Computed values

* Ga₂Al₂GeO₈ (Cm): SevenNet-l3i5 (machine-learned potential) (remark: without LO-TO splitting) maximum zone-center phonon frequency (no LO-TO splitting) 811 cm^-1
* cubic perovskite CsPbBr₃: PBEsol (remark: without LO-TO splitting) maximum zone-center phonon frequency (no LO-TO splitting) 103 cm^-1
* KRe₂S₆ (potassium rhenium sulfide) (Fd3̄m): MACE-MPA-0 (machine-learned potential) (remark: without LO-TO splitting) maximum zone-center phonon frequency (no LO-TO splitting) 362 cm^-1
* ScAsSe₂Te (R3m), same cell size and shape as ScSbSe₂Te: PBE+D3(BJ) (remark: without LO-TO splitting) maximum zone-center phonon frequency (no LO-TO splitting) 246 cm^-1
* Ag-Zr compound AgZr₂ (I4/mmm): EAM (force field) (remark: doubtful: it relaxed to a cell whose proportions differ from the given one's by over 8%; without LO-TO splitting) maximum zone-center phonon frequency (no LO-TO splitting) 178 cm^-1
* TiNiGe half-Heusler: LDA (remark: without LO-TO splitting) maximum zone-center phonon frequency (no LO-TO splitting) 296 cm^-1
* SnO (tin oxide), 2D form, biaxially strained in plane by +2%: PBEsol (remark: without LO-TO splitting) maximum zone-center phonon frequency (no LO-TO splitting) 502 cm^-1
* alpha-NiS (P6₃/mmc): PBEsol (remark: without LO-TO splitting) maximum zone-center phonon frequency (no LO-TO splitting) 291 cm^-1; vs lab value: NiS (R3m): highest zone-centre phonon 370 cm⁻¹ (Raman)
* cubic CrN: PBEsol (remark: not the ground state; without LO-TO splitting) maximum zone-center phonon frequency (no LO-TO splitting) 279 cm^-1; vs lab value: CrN (Fm-3m): highest zone-centre phonon 403 cm⁻¹ (film, 300 K, far-infrared ellipsometry)
* Cu₂InGaO₄ (copper indium gallium oxide) (P2/m): LDA (remark: without LO-TO splitting) maximum zone-center phonon frequency (no LO-TO splitting) 706 cm^-1
* SnHfS₂Se₂ (P2/m): PBE+D3(BJ) (remark: without LO-TO splitting) maximum zone-center phonon frequency (no LO-TO splitting) 304 cm^-1
* SnGe3Si2N8 (Pm): PET-OMAD-S (machine-learned potential) (remark: without LO-TO splitting) maximum zone-center phonon frequency (no LO-TO splitting) 1010 cm^-1